DFT results

formula & space group & system & functional & remark & result & measured \\
\hline
Pb₃Ge₂Si & P3m1 & V_Pb[0] (next to 4 Ge), 24-atom cell, from the pure elements & PET-OMAD-S (machine-learned potential) & - & ΔEf 0.73 eV & - \\
iron monoboride (FeB) & Cmcm & - & PET-OMat-S (machine-learned potential) & - & atomic volume 8.0 A^3/atom & FeB (Pnma): volume 8.23 Å³/atom (300 K, diffraction) \\
α-cristobalite germanium dioxide(001) & P4₁2₁2 & 7.3 Å film & PW91 & doubtful: it includes the strain energy of another functional's geometry & E_surf 1.39 J/m² & - \\
Sc2TaNbO8 & P2 & - & GGA-PBEsol & - & ΔEf -3.19 eV/atom & - \\
ZrSiO & P4/nmm & V_Si[0], 24-atom cell, from the pure elements & MACE-MPA-0 (machine-learned potential) & - & ΔEf 0.38 eV & - \\
NaPt2Se3 & P63mc & Sb substituting for Se (site 2 of 2), 1 in 12 & GGA-PBEsol & - & cell length a 7.478 Å; unit cell dimension c 11.20 Å; ⟨dNN⟩ (dopant site, 3-fold coordination) 2.582 Å; relative change in volume per atom 0.812 % & - \\
Pd₃Pt₂NiGe₃ & Pm & - & DFT-LDA & - & near-Fermi-level density of states (DOS, window half-width ≈ 0.4 eV) 0.275 states/eV per atom & - \\
NaSnN(112̄0) & P6₃mc & 8.3 Å film & DFT-LDA & - & calculated energy band gap 0.59 eV & - \\
epsilon-FeSi & P213 & As substituting for Si, 1 in 16 & r2SCAN meta-GGA & doubtful: the moment doesn't fit the electron count, so bands are partly filled on this k-mesh & net spin magnetisation per cell 15.96 Bohr magnetons; maximum local spin moment 1.751 Bohr magnetons & - \\
rock-salt nickel oxide(110) & - & 8.7 Å film & GGA-PBEsol & not the ground state; doubtful & E_surf 1.15 J/m² & - \\
Hf2TaC3 & I4/mmm & (001) surface, 6.9 Å film & GGA-PBE & - & near-Fermi-level density of states (DOS, window half-width ≈ 0.2 eV) 0.248 states/eV per atom & - \\
molybdenum monoarsenide (MoAs) & - & (001) slab, about 10 Å thick, with Nb for the outermost Mo & GGA-PBE & - & vacuum work function 3.11 eV & - \\
MnFe₆ & C2/m & - & GGA-PBEsol & - & total magnetic moment per atom 2.01 μ_B/atom & - \\
Au & I4/mmm & neutral Au vacancy, under +1.6% of biaxial strain in the (001) plane, 27-atom cell, from the pure elements & GGA-PBEsol & - & ΔEf 0.55 eV & Au (fcc, Fm-3m): vacancy formation energy 0.94 eV (dilatometry and X-ray lattice expansion) \\
SnSiGe₂ & P3m1 & Al_Sn, 1 in 9 & MACE-MPA-0 (machine-learned potential) & - & substitutional energy -0.02 eV & - \\
LiNi₂Sn(110) & Fm3̄m & 8.5 Å film & GGA-PBE & - & near-Fermi-level density of states (DOS, window half-width ≈ 0.2 eV) 0.564 states/eV per atom & - \\